compound  symmetry  case  functional  volume [Å³/atom]  experiment
PdAg5  P2/m  -  MS1  16.5  -
NiO2F  C2221  -  PBEsol  9.4  -
TaMo2N3  R32  -  OFR2  10.3  -
Sb2Te3  C2/m  -  r²SCAN+D4  33.1  Sb2Te3 (R-3m): volume = 31.97 Å³/atom (302 K, diffraction)
Pb4CGe3  P-4m2  -  HSE06  28.1  -
CaRh2GaSi  I4mm  -  HSE06  17.4  -
L12 TiIr3  Pm-3m  at 10 GPa  HSE06  13.7  TiIr3 (Pm-3m) at ambient pressure: volume = 14.21 Å³/atom (diffraction)
CuAlTe2  R3m  -  r²SCAN-L  27.7  -
Rb3K3OTe2  Fmm2  -  r²SCAN+D3(BJ)-ATM  34.8  -
TiVSi  P4/nmm  -2% uniaxial strain along [100]  N12  14.1  -
La2RhSe  R-3m  -  r2SCAN  27.8  -
HfRuRhGa  F-43m  -  HSEsol  14.7  -
KBr  P42/mnm  -  PBEsol  50.6  KBr (Fm-3m): volume = 35.94 Å³/atom (diffraction)
Ba5RaAs3I3  Cm  -  PET-MAD-S 1.6 (machine-learned potential)  42.8  -
Mg4Ag3PtSb4  P-43m  -  LAK  23.5  -
YP5  P21/m  uniaxial [010] strain of +0.8%  PBEsol  19.6  -